fct FePt, with +1.6% equibiaxial strain applied parallel to (001) by PBE → cell parameter a 2.767 Å, cell length c 3.709 Å [experiment: unstrained FePt (P4/mmm): a = 2.722, c = 3.7 Å (diffraction)]
Ga4TeSSe2 [P3m1, no. 156], Sb_{S} center, 1-in-4 replacement by PBE+D3(BJ) → cell parameter a 3.861 Å, cell length c 15.67 Å, mean distance between the dopant and its 3 nearest neighbours 2.604 Å, relative change in volume per atom 1.196 %
Sr2ZrTiO6 [I4/m, no. 87], P_{O} center (6-fold site), 1-in-24 replacement by PBEsol → cell parameter a 5.652 Å, cell length c 8.300 Å, mean distance between the dopant and its 2 nearest neighbours 2.398 Å, relative change in volume per atom 4.193 %
In4Al2P3Sb3 [P3m1, no. 156] by r2SCAN → cell parameter a 4.315 Å, cell length c 21.19 Å
Na2TeO [P31m, no. 157], N_{O} center (next to 3 Na and 1 Te), 16.7% N-doped by PBE → cell parameter a 8.052 Å, cell length c 5.248 Å, mean distance between the dopant and its 4 nearest neighbours 2.208 Å, relative change in volume per atom 1.860 %
Hf2ZrAl [Pmm2, no. 25], Sc_{Hf} center (next to 4 Al, 6 Hf and 2 Zr), 1-in-16 replacement by r2SCAN → cell parameter a 3.153 Å, unit-cell parameter b 4.968 Å, cell length c 5.344 Å, mean distance between the dopant and its 12 nearest neighbours 3.116 Å, relative change in volume per atom 0.237 %
Fe3Ni [Fm-3m] by PBEsol → cell parameter a 5.620 Å
W5Mo [Cmmm, no. 65] by PBE → cell parameter a 3.180 Å, unit-cell parameter b 4.512 Å, cell length c 13.45 Å, calculated density 17.47 g/cc, mean nearest-neighbour (NN) spacing 2.747 Å, shortest interatomic distance 2.742 Å
Pb, (001) surface slab, thickness t ≈ 7 Å by PBEsol → cell parameter a 3.488 Å, mean nearest-neighbour (NN) spacing 3.454 Å, thickness between the outermost atoms 4.836 Å
Na2AlInSi4O12 [C2, no. 5] by PBE → cell parameter a 9.807 Å, unit-cell parameter b 8.943 Å, cell length c 5.390 Å
ordered AlSe0.75S0.25 [P3m1, no. 156] by r2SCAN+D3(BJ) → cell parameter a 3.697 Å, cell length c 16.34 Å
TaMoS2Te2 [P-6m2, no. 187], As_{S} center, 1-in-8 replacement by PBE+D3(BJ) → cell parameter a 3.405 Å, cell length c 12.63 Å, mean distance between the dopant and its 3 nearest neighbours 2.597 Å, relative change in volume per atom 0.274 %
rock salt MgS, Se_{S} center, 1-in-16 replacement by r2SCAN → cell parameter a 5.221 Å, mean distance between the dopant and its 6 nearest neighbours 2.662 Å, relative change in volume per atom 1.012 %
Ru2Ir2CuAl3 [I-4m2, no. 119], Ge_{Al} center (site 2 of 2), 8.33% Ge-doped by PBEsol → cell parameter a 4.200 Å, cell length c 11.90 Å, mean distance between the dopant and its 8 nearest neighbours 2.559 Å, relative change in volume per atom 0.122 %
ZrTiNbN3 [Imm2, no. 44] by PBEsol → cell parameter a 3.089 Å, unit-cell parameter b 4.392 Å, cell length c 9.333 Å, calculated density 7.187 g/cc, mean nearest-neighbour (NN) spacing 2.156 Å, shortest interatomic distance 2.109 Å
Ga6P5N [Cm, no. 8] by PBEsol → cell parameter a 6.425 Å, unit-cell parameter b 11.18 Å, cell length c 6.521 Å
ordered Al0.75In0.25 [R-3m, no. 166], with -1.5% equibiaxial strain applied parallel to (111) by PBE → cell parameter a 5.923 Å, cell length c 7.462 Å
LaRhGe3 [I4mm, no. 107] by r2SCAN → cell parameter a 4.434 Å, cell length c 10.09 Å, calculated density 7.695 g/cc, mean nearest-neighbour (NN) spacing 2.589 Å, shortest interatomic distance 2.409 Å [experiment: a = 4.419, c = 10.049 Å (body-centred tetragonal, non-centrosymmetric, 300 K, powder XRD)]
HfZrGe2O8 [I-4, no. 82] by PBE → cell parameter a 4.907 Å, cell length c 10.66 Å
β-SnF2 [P2_12_12_1, no. 19] by PBEsol → cell parameter a 4.801 Å, unit-cell parameter b 5.232 Å, cell length c 8.190 Å, calculated density 5.060 g/cc, mean nearest-neighbour (NN) spacing 2.126 Å, shortest interatomic distance 2.121 Å [experiment: a = 4.989, b = 5.139, c = 8.478 Å (powder, diffraction, on the paper's own axes); SnF2 (C2/c): density = 4.85 g/cm³ (293 K)]
HfPtS2Te2 [Pm, no. 6], P_{S} center (next to 1 Hf and 2 Pt), 1-in-8 replacement by rev-vdW-DF2 → cell parameter a 6.246 Å, unit-cell parameter b 3.754 Å, cell length c 6.135 Å, mean distance between the dopant and its 3 nearest neighbours 2.495 Å, relative change in volume per atom -0.139 %
HfZrS4 [P2/m], Cl substituting for S (next to 1 Hf and 2 Zr), under +2% of biaxial strain in the (100) plane ({0001} on the underlying hexagonal axes), 1 in 16 by PBE+D3(BJ) → cell parameter a 5.726 Å, unit-cell parameter b 3.694 Å, cell length c 6.394 Å, mean distance between the dopant and its 3 nearest neighbours 2.727 Å, relative change in volume per atom 0.518 %
CdZnIn4O8 [I-4m2, no. 119] by PBEsol → cell parameter a 6.400 Å, cell length c 9.049 Å
Sn2Cd2SSe3 [Pm, no. 6], Ga_{Cd} center (next to 6 Se), 12.5% Ga-doped by rev-vdW-DF2 → cell parameter a 4.108 Å, unit-cell parameter b 4.117 Å, cell length c 11.59 Å, mean distance between the dopant and its 6 nearest neighbours 2.897 Å, relative change in volume per atom -0.409 %